Crystal  Symmetry  System  Theory  Remark  Result  measured
ZrIrAgAl  F-43m  -  DFT-LDA  -  average volume per atom 16.2 Å^3/atom  -
CsAuTe  Cmcm  -  r2SCAN+rVV10  -  average volume per atom 40.8 Å^3/atom  CsAuTe (Pmma): volume 39.55 Å³/atom (diffraction)
BaIn2O4  P21/m  -  DFT (PBEsol)  -  average electronic part of the relative permittivity 4.339; zero-frequency electronic refractive index (directional average) 2.083  -
scheelite-type LuVO4  -  +1.5% shear, axes [100] and [001]  DFT (PBEsol)  -  static k value 16.9  -
SrAg2AlGe  Imm2  -  PET-OMat-S (machine-learned potential)  -  frequency of the lowest Γ-point optical mode (negative values denote imaginary frequencies) 59.81 cm⁻¹  -
Li4OBrI  I4mm  -  DFT (PBEsol)  without LO-TO splitting  highest-frequency Γ mode without LO–TO splitting 552 cm⁻¹  -
Zr3Ti3Te4  Amm2  -  rVV10  -  DOS near E_F (about ±0.4 eV) 0.842 states/eV per atom; Hill-averaged shear modulus G_H 30.25 GPa; E_Hill 74.97 GPa; highest zone-center phonon frequency of the computed cell 233.9 cm⁻¹; Zr3Te2–Ti3Te2 mixing energy (I4/mmm endmembers as reference) 33.87 meV atom⁻¹; Hill-averaged Poisson ratio 0.239  -
zinc-blende HgS  -  uniaxial strain ε = +1% along [001]  PBEsol+D3  doubtful: the differences between the cells may be largely numerical noise or rounding  frequency of the lowest Γ-point optical mode (negative values denote imaginary frequencies) 213.4 cm⁻¹  -
wurtzite AlN  P63mc  +1% uniaxial strain along [0001]  PET-OMAD-S (machine-learned potential)  -  average volume per atom 10.5 Å^3/atom  unstrained AlN (P63mc): volume 10.43 Å³/atom (diffraction)
InGa3PSb2As  Pmm2  uniaxial strain ε = -2% along [001]  HSE06 hybrid DFT  -  frequency of the lowest Γ-point optical mode (negative values denote imaginary frequencies) 58.71 cm⁻¹  -
YHf2N3  I4/mmm  -  DFT (PBEsol)  -  heat of formation -1.85 eV per atom  -
SnHgS2  P3m1  under uniaxial strain of +1.5% in the [11-20] direction, other dimensions fixed  r2SCAN meta-GGA  doubtful: it relaxed to a cell whose proportions differ from the given one's by over 8%; without LO-TO splitting  highest-frequency Γ mode without LO–TO splitting 344 cm⁻¹  -
Pb2BiNbO6  C2/m  -  r2SCAN meta-GGA  -  average volume per atom 15.0 Å^3/atom  -
stannite-type Cu2CdSiTe4  -  +1.5% biaxial strain parallel to (001), zero out-of-plane strain  GLLB-SC  -  calculated direct band gap 1.012 eV  -
LuZnPO  R-3m  -  r2SCAN meta-GGA  -  directionally averaged hole effective mass (harmonic mean) 0.360 mₑ  -
ScInAlN3  P3m1  -  HSE06 hybrid DFT  -  calculated direct band gap 3.498 eV  -
Pt2CuAl4  P4/mmm  -  r2SCAN meta-GGA  -  ρ_ph(300 K) in the ab plane 8.273 μΩ cm; phonon resistivity ρ_ph parallel to c at room temperature 10.11 μΩ cm; electron-phonon coupling parameter 0.418; electronic mean free path at room temperature 12.71 nm  -
SrZrF6  Fm-3m  -  DFT (PBEsol)  doubtful  directionally averaged hole effective mass (harmonic mean) 5.886 mₑ  -
LaRu2In2B  P4/mmm  -  optB88-vdW  -  average volume per atom 19.1 Å^3/atom  -
Sr2Au4ZnAgAl4  C2/m  at a pressure of 0.5 GPa  r2SCAN meta-GGA  without LO-TO splitting  highest-frequency Γ mode without LO–TO splitting 303 cm⁻¹  -
Hg2Zn2Se3Te  P-4m2  -  DFT-LDA  -  heat of formation -0.37 eV per atom  -
Mg2LaYZn4In2  C222  -  DFT (PBEsol)  -  DOS near E_F (about ±0.4 eV) 0.530 states/eV per atom; Hill-averaged shear modulus G_H 34.48 GPa; E_Hill 88.23 GPa; highest zone-center phonon frequency of the computed cell 270.1 cm⁻¹; MgLaZn2In–MgYZn2In mixing energy (I-4m2 endmembers as reference) 1.856 meV atom⁻¹; Hill-averaged Poisson ratio 0.280  -
Y2Ni2GeSi  P-6m2  -  PET-OMat-S (machine-learned potential)  -  C44 51.31 GPa; Hill-averaged Poisson ratio 0.350; longitudinal sound speed in the polycrystalline material 4.490 km s⁻¹; speed of sound (shear waves, polycrystal) 2.155 km s⁻¹; Debye characteristic temperature from elastic data 274.3 K  -
GaAl3N4  Pm  -  HSE06@PBE  -  calculated band gap 4.90 eV  Al0.75Ga0.25N (alloy, wurtzite, P63mc): band gap 5.25 eV (film, 300 K, deep-UV photoluminescence)